DFT results

PdCm4O7 [P-1] by r2SCAN => distance to the convex hull 3 meV/atom, atomisation energy per atom 6.29 eV/atom, crystal density 11.37 g/cm3, total magnetic moment 0.00 μB per formula unit, spin-orbit-corrected formation energy per atom -3.011 eV/atom
IrP3O9 [P-1] by r2SCAN => bulk-to-shear modulus ratio 0.86, longitudinal wave velocity 4.07 km/s, shear-wave speed cs 2.75 km/s, average sound velocity 3.00 km/s, Debye temperature θD 371 K, κph,min 0.92 W/m-K
NaMgIrO4 [Imma] by r2SCAN => 5d orbital population per Ir atom (occupied states) 6.4, barycentre of the filled part of the Ir 5d band referenced to the valence band edge Ev -3.93 eV, 2p orbital population per O atom (occupied states) 5.0, barycentre of the filled part of the O 2p band referenced to the valence band edge Ev -3.35 eV
FePd2Ag [R-3m] by r2SCAN => magnetic moment 0.93 μB per atom
C6H12Cl2HgN4O3 [P-1] by r2SCAN+rVV10 => mean atoms-in-molecules (AIM) basin volume for Hg 21.1 Å3, mean atoms-in-molecules (AIM) basin volume for C 6.3 Å3, mean atoms-in-molecules (AIM) basin volume for O 16.2 Å3, mean atoms-in-molecules (AIM) basin volume for N 14.5 Å3, mean atoms-in-molecules (AIM) basin volume for H 4.4 Å3, mean atoms-in-molecules (AIM) basin volume for Cl 32.5 Å3
Sr3LaCr2O8 [Amm2] by r2SCAN+U shifted to the HSE06 gap => n(0) 2.29, ε_inf 5.24, zero-frequency electronic birefringence Δn(0) 0.522, optical birefringence at 589 nm 0.097, direct-transition absorption onset at α = 1 × 10⁴ cm⁻¹ 1.98 eV, calculated offset of the absorption onset above the band gap 0.08 eV
WPt2Ag [P4/mmm] by r2SCAN => interband contribution to ε2 at 3 eV 20, interband contribution to ε2 at 5 eV 10
C12H11ClN4O2Pd [C2/m] by r2SCAN+rVV10 => distance to the convex hull 333 meV/atom, atomisation energy per atom 4.88 eV/atom, crystal density 2.06 g/cm3
Sr6As2PN [P21/c] by r2SCAN+rVV10 => V/N 29.8 Å³/atom
Ni14CuGa [Amm2] by r2SCAN => magnetization 0.61 T, spin polarization of the density of states at the Fermi level -67 %
C15H11AgCl3N5O3 [P-1] by r2SCAN+rVV10 => hole effective mass at 2° from [1−10] 22 mₑ
C4H6ClN3O5 [Pca21] by r2SCAN+rVV10 => V/N 9.7 Å³/atom [expt.: volume 9.95 Å³/atom (100 K, diffraction)]